Calculated properties

* Ni4Pt5Al9 (P-3m1): GGA-PBE bulk modulus 170 GPa
* ScCo4As2 (P42/mnm), double counting: fixed, kelvin: 600: PBEsol+DMFT at 600 K with a fixed double counting magnetic ions' share of the states at the poorer edge of the gap by DMFT, taken as 0 if there is no gap or a wide band sets it 0.0 %
* LaCuO3 (Pm-3m): r²SCAN formation energy -2.25 eV per atom
* cesium hexachlorocerate(IV) (P-3m1): the RPA on the volume (on PBEsol's orbitals) volume by the RPA 31.65 Å³ per atom [lab value: volume = 32.48 Å³/atom (diffraction)]
* MnTiCl4 (P2/m): r2SCAN+U+rVV10 calculated least direct gap 2.20 eV
* BeFe2(SO4)F4 (Amm2): r2SCAN+U volume 11.6 Å³ per atom
* aluminum fluoride (R-3m): r²SCAN density 2.60 g/cm³, energy above competing phases 260 meV/atom [lab value: AlF3 (trigonal, R-3c): density = 3.1 g/cm³]
* LiB3O4F2 (P-4): rev-vdW-DF2 net magnetic moment 0.00 μB per atom
* ZnNi2O4 (P4122): r2SCAN+U formation energy -1.22 eV per atom
* nickel oxyhydroxide (R-3m): r²SCAN net magnetic moment 0.25 μB per atom
* C14 VBe2 (P63/mmc): r²SCAN volume 9.7 Å³ per atom
* Ti2ZnB2 (P-6m2): r²SCAN shear modulus 41 GPa, Young's modulus 113 GPa
* Cs2Ta3I6Cl3 (C2/m): HSE calculated least direct gap 1.62 eV, calculated band gap with spin-orbit coupling 1.56 eV
* Cs2Te5 (Cmcm): r2SCAN+rVV10 bulk modulus 17 GPa
* Fe3TiO6 (P1): r2SCAN+U formation energy -2.11 eV per atom
* Li4FeCr3O8 (P-4m2): PBE+U net magnetic moment 0.00 μB per atom
* K2NiP2 (Cmcm): r²SCAN calculated band gap 0.00 eV
* Nb3PtB4 (Pmmm), ISPIN = 1: GGA-PBE density 9.59 g/cm³, cohesive energy 7.16 eV/atom, states at Fermi level 0.45 per eV per atom
* HAsOI2 (P-1): HSE calculated least direct gap 2.95 eV
* Hf2Co3NiSi4 (P-4m2), ISPIN = 1: r²SCAN volume 13.1 Å³ per atom
* Li4Mn3O8 (R-3m): r2SCAN+U density 3.85 g/cm³
* LaCo3Ni2 (P6/mmm), double counting: fixed, kelvin: 600: PBEsol+DMFT at 600 K with a fixed double counting, paramagnetic paramagnet's gap by DMFT 0.0 eV, mass enhancement by DMFT 2.2, electronic heat capacity coefficient γ by DMFT, per formula unit 98.3 mJ/(mol K²), paramagnet's largest lasting local moment along one axis by DMFT 0.8 μB, largest instantaneous local moment along one axis by DMFT 1.62 μB
* Y2NCl3 (C2/m): GGA-PBE volume 25.1 Å³ per atom [lab value: volume = 21.86 Å³/atom (diffraction)]
* Ba2CrTaO6 (Fm-3m), temperature: 300: PET-OMat, anharmonic (SCPH), static frequency at 300 K, on a structure that the potential relaxed and DFT didn't static frequency of the lowest optical mode at Γ at 300 K by SCPH in a learned potential 123 cm⁻¹
* Na3CrP2 (Ibam): r2SCAN+rVV10 formation energy -0.46 eV per atom
* RbLaTiO4 (P4/nmm): r²SCAN density 5.38 g/cm³, energy above competing phases -11 meV/atom, cohesive energy 6.19 eV/atom
* SrLa2Ni3Sn3 (C2/m): r²SCAN net magnetic moment 0.00 μB per atom
* BiZnO2Cl (P21): HSE06+D3 calculated least direct gap 4.59 eV, density 5.89 g/cm³
* CdFeO3 (Pnma): r2SCAN+U calculated band gap 0.00 eV
* Ti6CuAgN2 (Pmmn): r²SCAN formation energy -0.89 eV per atom
* tin dioxide (Pnma): r2SCAN+rVV10 net magnetic moment 0.00 μB per atom
* half-Heusler NbCoSb: r²SCAN density 8.64 g/cm³, cohesive energy 4.76 eV/atom, states at Fermi level 1.14 per eV per atom [lab value: density = 8.866 g/cm³ (half-Heusler, polycrystal, from lattice constant, hot pressed at 1100 C, X-ray density)]